Within TASK, the Cl2 K1 Tl1(110) surface (space group #225) (film thickness 5.3 Å) (remark: doubtful) is found to have a theoretical direct band gap of 5.878 eV.

Within HSEsol, the Cl1 O3 Sc1 Sr2(100) surface (space group #129) (film thickness 10.2 Å) is found to have a theoretical direct band gap of 4.316 eV.

The (100) surface of ScSeS (space group P-1) (14.9 Å film) was studied in SOGGA, where its theoretical direct band gap equals 0.835 eV.

Within HSE06+D3(BJ), an isolated sheet of Hf2 Se10 Sn3 (space group #12) (2-layer stack) (remark: doubtful) is found to have a theoretical direct band gap of 0.909 eV.

Within mTASK, an isolated sheet of S1 Se1 Sn1 (space group #12) (number of layers: 1) is found to have a theoretical direct band gap of 1.970 eV.

Within HSE06+D3, Pd3 S8 V2 (space group #164) is found to have a theoretical direct band gap of 2.565 eV.

Within HSE03, Mg1 S3 Te2 Zn4 (space group #160) is found to have a theoretical direct band gap of 1.073 eV.

the Mg1 N2 Zn2(11-20) surface (space group #164) (film thickness 8.3 Å) was studied in HSE06, where its theoretical direct band gap equals 1.092 eV.

Within LDA, the Mg1 Te3 Zn2(100) surface (space group #119) (film thickness 4.4 Å) is found to have a theoretical direct band gap of 2.352 eV.

Within HSE06, ordered Ba0.2Ca0.8Te (space group #12) is found to have a theoretical direct band gap of 2.845 eV.

Within HSE06, a sheet of MoSTe (space group Imm2) (2 layers) is found to have a theoretical direct band gap of 1.596 eV.

the Ag2 Ca1 S2(11-20) surface (space group #164) (film thickness 10.3 Å) was studied in r2SCAN, where its theoretical direct band gap equals 1.367 eV.

ordered Mg0.5Zn0.5O (space group #115) was studied in HISS, where its theoretical direct band gap equals 4.362 eV. Measurements on Mg0.5Zn0.5O (alloy, P63mc) find a band gap of 4.5 eV (film).

the K1 Sc1 Se1 Te1(11-20) surface (space group #160) (film thickness 8.2 Å) was studied in HSE06, where its theoretical direct band gap equals 2.410 eV.

Within HSE06+D3, an isolated sheet of Hf2 Se6 Sn1 (space group #162) (4-layer stack) is found to have a theoretical direct band gap of 1.263 eV.

Sr3CaS4 (space group P4/mmm) was studied in HSE06, where its theoretical direct band gap equals 3.437 eV.

An isolated sheet of orthorhombic SiP2 (space group #62) (number of layers: 1) was studied in HSE06+D3(BJ), where its theoretical direct band gap equals 2.219 eV and its directional harmonic mean hole mass ⟨1/mh*⟩⁻¹ equals 1.274 mₑ. When bulk SiP2 (orthorhombic layered, Pnma) is measured, the smallest direct gap is 2.26 eV (polarisation-resolved reflectance contrast).

The (0001) surface of BeO (space group P63/m) (5.5 Å film) was studied in HSE06, where its theoretical direct band gap equals 7.498 eV. In the lab, bulk BeO (P63mc) shows a band gap of 10.4 eV.

Within vdW-DF-cx, the Bi1 La3 N1 P1(010) surface (space group #11) (film thickness 6.5 Å) is found to have a theoretical direct band gap of 0.188 eV.

Within N12-SX, the Ag1 Cu2 P1 Se4(100) surface (space group #121) (film thickness 5.7 Å) is found to have a theoretical direct band gap of 2.450 eV.

Within LDA, the Cd1 Cl6 Sn1(10-10) surface (space group #148) (film thickness 9.0 Å) is found to have a theoretical direct band gap of 1.269 eV.

Within PBEsol, the Au1 Cu1 Rb2 Te2(010) surface (space group #12) (film thickness 8.1 Å) (remark: doubtful: the gap is so narrow that the bands may be crossed or inverted) is found to have a theoretical direct band gap of 0.036 eV.

Within r2SCAN+D3(BJ)-ATM, the ordered Mg0.4Zn0.6Se(100) surface (space group #119) (film thickness 6.1 Å) is found to have a theoretical direct band gap of 2.336 eV.

The (101) surface of Cu2O (space group P43212) (7.0 Å film) was studied in r2SCAN (remark: doubtful: the cells may differ in a second way, such as a distortion that only some of them made, so their differences needn't come from the stated change), where its theoretical direct band gap equals 1.079 eV. When bulk Cu2O (cuprite, Pn-3m) is measured, the band gap is 2.2 eV.